First-principles data

At the DD-PBE0 level, orthorhombic carbon disulfide (Pbcn) (under 2 GPa pressure) shows a calculated band-gap energy of 4.18 eV.
At the HSE06 level, Ag2Te2Se (C2/m) (-3% biaxial strain in the (001) plane) shows a calculated band-gap energy of 0.00 eV.
At the LDA level, orthorhombic Hf4TiTa (Amm2) shows a calculated band-gap energy of 0.00 eV.
According to HSE06, monoclinic ZrMo2Se4Te2 (Cm) has a calculated band-gap energy of 0.00 eV.
At the M08-SO level, orthorhombic Ti2Pd2GaSb (Pmn2_1) shows a calculated band-gap energy of 2.70 eV.
At the HSE06+D3 level, rhombohedral BiPTe3 (R3m) shows a calculated band-gap energy of 0.58 eV.
At the HSE06@PBE level, tetragonal KLaZrSnO6 (I-4) ((110)-plane biaxial strain: +1%) shows a calculated band-gap energy of 5.77 eV.
According to DD-r2SCANH, monoclinic C2H4Sb4 (Cc) has a calculated band-gap energy of 1.76 eV.
At the PBEsol+D3(BJ) level, triclinic C12H24N2S2 (P-1) shows a calculated band-gap energy of 1.88 eV.
At the DD-r2SCANH level, scheelite-type CaMoO4 (I41/a) (at 8 GPa) shows a calculated band-gap energy of 5.95 eV. In the lab, CaMoO4 (I41/a) at ambient pressure shows a band gap of 4.76 eV (single crystal, optical absorption edge).
According to HSE06, Pb4CdS2Te3 (Cm) has a calculated band-gap energy of 0.92 eV.
At the LAK level, Ti4NiGaN2 (P-6m2) (-0.5% uniaxial strain along [1-100]) shows a calculated band-gap energy of 0.00 eV.
According to WC, orthorhombic MnRhAsO (Pmmn) (up-up-down-down magnetic structure) has a calculated band-gap energy of 0.00 eV.
At the evGW0@PBEsol level, monoclinic AlSiTe3 (C2/m) (cell parameters taken from InSiTe3) shows a calculated band-gap energy of 1.76 eV.
At the PBEsol level, orthorhombic bismuth oxyselenide (Immm) (cell parameters taken from Bi2O2S) shows a calculated band-gap energy of 0.59 eV.
According to r2SCAN, orthorhombic Co3Ni3GeSi5 (Pmm2) ((001)-plane biaxial strain: -1%) has a calculated band-gap energy of 0.00 eV.
According to HSE06+D3(BJ), triclinic C14H10In2Cl4O4 (P-1) (cell parameters taken from C14H10Al2Cl4O4) has a calculated band-gap energy of 4.20 eV.
According to WC, Ti2FeF9 (P-3m1) has a calculated band-gap energy of 0.00 eV.
According to PBEsol, monoclinic Ba2Ir3Pt (Cm) has a calculated band-gap energy of 0.00 eV.
According to LDA, cubic SbIr7 (Fm-3m) has a calculated band-gap energy of 0.00 eV.
According to r2SCAN+D3(BJ)-ATM+SOC, monoclinic BaSr2Mg3O6 (C2) (+4.5% shear, axes [100] and [010]) has a calculated band-gap energy of 3.70 eV.
At the HSE06+D3(BJ) level, rhombohedral WSnS2Se2 (R3m) (under 3 GPa pressure) (remark: doubtful) shows a calculated band-gap energy of 0.24 eV.
At the HSE06 level, tetragonal Pb3ZnS4 (P4/mmm) shows a calculated band-gap energy of 0.79 eV.
At the HSE06+D3 level, C16H8N2 (P-1) (at 0.5 GPa) shows a calculated band-gap energy of 2.11 eV.